rock-salt SrS (Fm-3m), +2.4% biaxial strain in the (110) plane
functional: PBE
calculated min. direct gap: 2.895 eV
observed: unstrained SrS (NaCl type, Fm-3m): smallest direct gap 4.83 eV (single crystal, 2 K, direct gap at X point)

CaVAsO6 (Cm), +0.5% biaxial strain in the (001) plane
functional: LDA
calculated min. direct gap: 2.110 eV

orthorhombic MgSn3O4 (Pmm2, orthorhombic)
functional: HSEsol
calculated min. direct gap: 2.474 eV

cubic CsLiTa2O6 (Fm-3m, cubic)
functional: HSE06@PBE
calculated min. direct gap: 3.895 eV

orthorhombic Cs3RbF4 (Cmmm, orthorhombic)
functional: HSE06@PBE
calculated min. direct gap: 7.226 eV

orthorhombic HZO (Cmmm, orthorhombic)
functional: HSE06@PBE
calculated min. direct gap: 5.545 eV

orthorhombic InGa2P3 (C222, orthorhombic)
functional: PBE+rVV10L
calculated min. direct gap: 1.173 eV

GaAl6Sb7 (I-4m2)
functional: PBEsol
calculated min. direct gap: 0.910 eV

tetragonal PbAl2HfO6 (I-42m, tetragonal)
functional: HSE06@PBE
calculated min. direct gap: 4.587 eV

tetragonal Hf3ZrO8 (P-4m2, tetragonal), under biaxial strain of -3% in the (001) plane, other dimensions fixed
functional: optB88-vdW
calculated min. direct gap: 4.537 eV

monoclinic InGaO3 (Cm, monoclinic)
functional: HSEsol
calculated min. direct gap: 2.857 eV
observed: InGaO3 (β-Ga2O3 type, C2/m): band gap 3.3 eV (approximate)

2H-SiC (P63mc), started as wurtzite
functional: LDA
calculated min. direct gap: 3.931 eV
observed: SiC (3C, F-43m): smallest direct gap 6.0 eV (298 K)

rhombohedral PbSnI6 (R3, rhombohedral), -2.4% uniaxial deformation along [11-20], cell otherwise fixed
functional: LDA
calculated min. direct gap: 0.665 eV

monoclinic LN (P2_1/c, monoclinic), ε_[010] = +3%, uniaxial
functional: LDA
calculated min. direct gap: 3.261 eV
observed: unstrained LiNbO3 (R3c): smallest direct gap 4.0 eV (single crystal, 298 K, direct transition)

tetragonal Zn2SSe (P-4m2, tetragonal)
functional: PBEsol
calculated min. direct gap: 1.546 eV

monoclinic Mg2CdZnO4 (Pm, monoclinic), (001) in-plane biaxial strain of +1.6%
functional: GW (G0W0 from PBE)
calculated min. direct gap: 2.414 eV

rhodochrosite (manganese(II) carbonate) (R-3c, rhombohedral)
functional: r2SCAN
calculated min. direct gap: 3.445 eV

Cs2Pb2Cl3I3 (P-4m2)
functional: PBE
calculated min. direct gap: 1.500 eV

orthorhombic MgInAlO4 (Imma, orthorhombic), (001) in-plane biaxial strain of -2.25%
functional: HSE06@PBE
calculated min. direct gap: 4.527 eV

W2Mo2S5Se3, freestanding sheet
functional: HSE06
calculated min. direct gap: 2.137 eV

rock-salt rubidium iodide
functional: r2SCAN
calculated min. direct gap: 4.442 eV
observed: band gap 6.1 eV (rocksalt)

tetragonal W3MoO12 (P4/mmm, tetragonal), (110) in-plane biaxial strain of -2%
functional: HSE06@PBE
calculated min. direct gap: 1.828 eV

tetragonal AlInGa2As4 (P-4m2, tetragonal), -2.25% uniaxial deformation along [110], cell otherwise fixed
functional: HSE06@PBE
calculated min. direct gap: 1.171 eV

beta-gallium(III) nitride, +2.25% uniaxial deformation along [001], cell otherwise fixed
functional: LDA
calculated min. direct gap: 1.380 eV
observed: unstrained GaN (zincblende, F-43m): band gap 3.3 eV (direct)

BiSb3S3Te3, freestanding sheet, both in-plane lattice constants changed by +6%
functional: HSE06
calculated min. direct gap: 1.291 eV

monoclinic W2Mo2Se7Te (Cm, monoclinic), (100) in-plane biaxial strain of -0.75%
functional: HSE06@PBE
calculated min. direct gap: 1.548 eV

TiO2 (I-42d), on the lattice of SnO2
functional: r2SCANh
calculated min. direct gap: 4.944 eV
observed: unstrained TiO2 (anatase, I41/amd): smallest direct gap 3.5 eV

rhombohedral lithium hexafluoroaurate (R-3, rhombohedral), (0001) in-plane biaxial strain of +0.8%
functional: LDA
calculated min. direct gap: 2.066 eV

hexagonal GeSiO4 (P-6m2, hexagonal)
functional: optB88-vdW
calculated min. direct gap: 4.202 eV

cubic perovskite lanthanum aluminum oxide
functional: GW (G0W0 from PBE)
calculated min. direct gap: 4.990 eV
observed: LaAlO3 (R-3c): band gap 5.6 eV (single crystal, optical measurement)

TiSiO4 (P63mc)
functional: r2SCAN
calculated min. direct gap: 4.580 eV

Al3PAs2 (P3m1)
functional: GW (G0W0 from PBE)
calculated min. direct gap: 2.643 eV